{"compound": "Zn3STe2", "space_group": "P6_3mc, #186", "method": "PET-OMAD-S (machine-learned potential)", "G_Hill [GPa]": 25.79, "isotropic Young's modulus in the Voigt–Reuss–Hill (VRH) scheme [GPa]": 66.91, "second-order elastic constant C11 [GPa]": 91.09, "second-order elastic constant C12 [GPa]": 39.84, "second-order elastic constant C13 [GPa]": 30.86, "second-order elastic constant C33 [GPa]": 110.0}
{"compound": "PdSn2", "space_group": "Fm-3m, #225", "method": "PET-OMAD-S (machine-learned potential)", "enthalpy of formation [eV per atom]": -0.4, "measured": "PdSn2 (I41/acd): formation enthalpy -150 kJ/mol (at 300 K, by direct drop calorimetry)"}